Computed values

monoclinic Li1 Mn1 O2 (space group P2_1/m, no. 11) was studied in r2SCAN+U+rVV10, where its formation energy per atom equals -2.16 eV atom⁻¹. Measurements on Li1 Mn1 O2 (Pmmn) find a formation enthalpy of -839.4 kJ/mol (powder, 300 K).